Simulation summary

compound & space group & theory & remark & result & measured \\
\hline
CuMnNaS2 & P3m1, #156 & HSE & - & computed smallest valence-to-conduction band separation at the same k-point 2.14 eV & - \\
Li3Sb2Sm & P-3m1, #164 & PBEsol, harmonic & - & ω_max (PBEsol phonons) 408 1/cm; PBEsol frequency of the most unstable phonon mode (negative, or 0 if no mode is unstable) 0 1/cm; lowest zone-centre optic phonon wavenumber calculated with PBEsol (negative when imaginary) 93 1/cm; mean vibration frequency ⟨ω⟩ of antimony atoms with the PBEsol functional 104 1/cm; PBEsol rms displacement of Sb along one axis at 298 K 0.091 Å; PBEsol rms displacement of Sb along one axis at 0 K 0.0389 Å & - \\
KCuBeCl4 & I-4 & r²SCAN & without LO-TO splitting & ω_max(Γ) 521 1/cm & - \\
B2Ti3Y & P6/mmm, #191 & GGA-PBEsol & - & volume 15.0 Å3/atom & - \\
CuKNa2O2 & C2/m, #12 & r²SCAN+rVV10 & - & formation enthalpy -1.25 eV atom⁻¹ & - \\
beryllium metaphosphate & C222_1, #20 & a learned potential, on a structure that the potential relaxed and DFT didn't & - & volume after relaxation with a machine-learning interatomic potential instead of DFT 13.57 Å3/atom; MLFF formation energy E_form of the MLFF-optimised structure without DFT re-optimisation -2.632 eV atom⁻¹; energy relative to competing phases from a machine-learning potential, on a geometry optimized with the potential but not with DFT 16 meV/atom & BeP2O6 (P21/c): volume = 11.51 Å³/atom (diffraction) \\
B2 MgAg & Pm-3m & r²SCAN & - & magnetic moment 0.00 μB/atom & - \\
K2P3 & Fmmm, #69 & r²SCAN+rVV10 with independent particles and HSE06's gap, where absorption reaches 1 per μm & - & absorption onset (α = 1 μm⁻¹) 1.69 eV & - \\